| Crystal | Symmetry | Case | Method | Calculated smallest direct gap [eV] | measured |
|---|---|---|---|---|---|
| Ba2In2O5 | C2/m | (001) surface plane, 17.8 Å thick layer | optB86b-vdW | 1.101 | Ba2In2O5 (Ima2): optical gap 2.94 eV (at an unstated temperature, by diffuse reflectance spectroscopy, on a polycrystal) |